DFT results

Cu1 In1 Ni1 Ti1 (space group F-43m) by HSEsol => V/N 14 Å^3/atom
Ir3 Se8 (space group R-3) by DFT (PBEsol) => V/N 19 Å^3/atom
hexagonal CrSi2, -2% (0001) biaxial strain by BLYP => V/N 12 Å^3/atom [measured: unstrained CrSi2 (P6422): volume = 12.02 Å³/atom (diffraction)]
Re1 Rh3 (space group P63/mmc) by DFT (PBEsol) => V/N 14 Å^3/atom